DFT results

BaIrGe3 [I4mm]
functional: vdW-DF-C09
volume: 21.3 A^3/atom

ZrNi2As2 [P-3m1]
functional: vdW-DF3-opt2
volume: 16.1 A^3/atom

Sr2Hg4AlInSi2 [C2]
functional: HSE12
volume: 24.0 A^3/atom

TaAlSi [Fdd2]
functional: r2SCAN
volume: 15.3 A^3/atom

CoNiCu8 [P2/m]
functional: SevenNet-l3i5 (machine-learned potential)
volume: 11.6 A^3/atom

ZnAu2Al [P4/mmm]
functional: HSE06
volume: 16.0 A^3/atom

In2Al5Sb4As3 [R3m], at a pressure of 3 GPa
functional: r2SCAN
volume: 26.9 A^3/atom

Hf5Ni3 [P4/mmm]
functional: vdW-DF3-opt2
volume: 17.0 A^3/atom

ordered PbGe0.5Sn0.5 [R-3m]
functional: rev-vdW-DF2
volume: 36.9 A^3/atom

ScMg3 [P63/mmc]
functional: MACE-MPA-0 (machine-learned potential)
volume: 23.1 A^3/atom

CaPbTi2O6 [P4mm]
functional: OFR2
volume: 12.0 A^3/atom

ordered CdTe0.25Se0.75 [P-43m]
functional: PET-OMat-S (machine-learned potential)
volume: 31.5 A^3/atom

AgCd2Ga [R3m]
functional: PET-MAD-S 1.6 (machine-learned potential)
volume: 19.3 A^3/atom

Ba3BPO3 [P63/mmc]
functional: r2SCAN
volume: 22.4 A^3/atom
measured: volume = 22.13 Å³/atom (diffraction)

ordered PdGe0.4Si0.6 [P4/mmm]
functional: r²SCAN+rVV10
volume: 14.8 A^3/atom

Pd3Au [I4/mmm]
functional: HSE12
volume: 15.6 A^3/atom

CsK2BiF6 [R3]
functional: HSE06
volume: 22.5 A^3/atom

NaZnBN2 [I-4m2]
functional: r2SCAN
volume: 14.1 A^3/atom

BaBi2O6 [P-31m]
functional: PET-OMat-S (machine-learned potential)
volume: 18.3 A^3/atom

HfPbSe3Te [P3m1]
functional: rVV10
volume: 28.7 A^3/atom

Pb4CdSTe4 [R-3m], -0.8% biaxial strain in the (0001) plane
functional: HSE06
volume: 31.2 A^3/atom

Cs2K2Na3LiTe4 [Fmm2]
functional: r2SCAN
volume: 37.1 A^3/atom

CdI2-type silicon disulfide, -1.5% (0001) biaxial strain
functional: LDA
volume: 17.1 A^3/atom
measured: unstrained SiS2 (I-42d): volume = 21.34 Å³/atom (diffraction)

TiSn [Pnma]
functional: TM
volume: 19.7 A^3/atom

Cr3WSb8 [P422], -3.6% (110) biaxial strain
functional: PET-OMat-S (machine-learned potential)
volume: 19.6 A^3/atom

Ti2RhAl3 [P3m1]
functional: PET-OMat-S (machine-learned potential)
volume: 16.1 A^3/atom

TiNbMoCu [F-43m]
functional: HSE06
volume: 15.5 A^3/atom

BeZn2CdSeTe3 [Pm], at a pressure of 4 GPa
functional: r2SCAN
volume: 25.3 A^3/atom

SnMoS4 [Cm]
functional: rVV10
volume: 21.4 A^3/atom

Ba3La4S9 [R3]
functional: SevenNet-l3i5 (machine-learned potential)
volume: 32.5 A^3/atom

Cd2Hg2STe3 [R3m]
functional: MACE-MPA-0 (machine-learned potential)
volume: 34.4 A^3/atom

ordered Mg0.4Zn0.6Se [R3m]
functional: PBEsol
volume: 23.8 A^3/atom